Simulation summary

crystal  space group  system  expt.  functional  result
rocksalt strontium monoselenide  Fm-3m  +1.5% biaxial strain in the (001) plane  -  PET-OMat-S (machine-learned potential)  average lattice thermal conductivity at 300 K 9.424 W/m·K; lattice contribution to the thermal conductivity normal to the c axis at 300 K 8.543 W/m·K; lattice thermal conductivity κ_L along c at 300 K 11.19 W/m·K; average lattice thermal conductivity of the isotopically pure crystal at 300 K 9.846 W/m·K
TaPt2Al  P4/mmm  -  -  MACE-MPA-0 (machine-learned potential)  Hill shear modulus 83.30 GPa; polycrystalline Young's modulus (Hill) 222.8 GPa; C11 296.8 GPa; C12 177.6 GPa; C13 196.6 GPa; C33 329.2 GPa
lithium metaphosphate  R-3c  -  -  PBEsol  computed band gap 3.67 eV
MgCu2-type lanthanum dialuminide  -  -  C11 = 144 GPa  PBEsol  DOS near E_F (about ±0.2 eV) 0.641 states/eV per atom; Hill shear modulus 48.64 GPa; polycrystalline Young's modulus (Hill) 119.0 GPa; C11 146.6 GPa; C12 34.38 GPa; C44 44.22 GPa
HfWN  P3m1  on the lattice of HfWC  -  r2SCAN  electron-phonon resistivity at 300 K 32.7 μΩ-cm
Al2AsSb  P-4m2  +1.2% uniaxial strain along [001]  -  PBEsol  computed band gap 0.61 eV
zincblende gallium monoarsenide  -  +1.5% biaxial strain in the (001) plane  unstrained GaAs (F-43m): volume = 22.59 Å³/atom (diffraction)  Tersoff (force field)  volume per atom 23.0 Å³ per atom
tetragonal diplatinum silicide  -  at 4 GPa  -  PBEsol  volume change -1.658 %